According to HSE06, a 2D form of PtSeTe has a calculated smallest direct gap of 1.815 eV.
At the PBE level, CuAl (P4/mmm, No. 123) shows a minimum optical phonon frequency ω_min at the Γ point (imaginary modes negative) of 223.8 cm⁻¹.
According to revPBE, L12 Ir3Zr has a V/N of 15.9 Å3/atom. Experimentally, it has a volume of 15.33 Å³/atom (diffraction).
According to PBEsol, RuCuBaYO5 (P4mm, No. 99) (+1.6% (001) biaxial strain, out-of-plane dimension fixed) (remark: doubtful) has a net spin moment of 0.07 μ_B/atom.
According to PBEsol, CsCl-type ScMg (+2% [110] uniaxial strain, lateral dimensions fixed) has a minimum optical phonon frequency ω_min at the Γ point (imaginary modes negative) of 249.9 cm⁻¹.
According to PBE, NbTiO4 (Cmmm, No. 65) (uniaxially strained by +1% along [001]) has a V/N of 11.4 Å3/atom.
According to rVV10, CdGeAs2 (Aem2) (remark: doubtful: it includes the strain energy of another functional's geometry) has an E_f of -0.02 eV atom⁻¹. In experiments on CdGeAs2 (I-42d), the formation enthalpy is -64.8 kJ/mol.
According to PBE, HgCdSe2 (P-4m2, No. 115) has a minimum optical phonon frequency ω_min at the Γ point (imaginary modes negative) of 27.73 cm⁻¹.
According to PBEsol, BiNi2Br (P-4m2, No. 115) has a calculated band gap of 0.00 eV.
At the PBE level, Na4PNBr2 (P3m1) shows a V/N of 23.5 Å3/atom.
According to EAM (force field), PtAgCuAl (Pmmm) (+3.6% uniaxial strain along [001]) (remark: doubtful: it relaxed to a cell whose proportions differ from the given one's by over 8%) has a strain energy per atom of 5.851 meV per atom and an applied uniaxial stress (σ > 0 for tension) of 3.625 GPa.
At the LDA level, ZrVSe4 (Pc) (-1.2% biaxial strain in the (001) plane) shows a net spin moment of 0.17 μ_B/atom.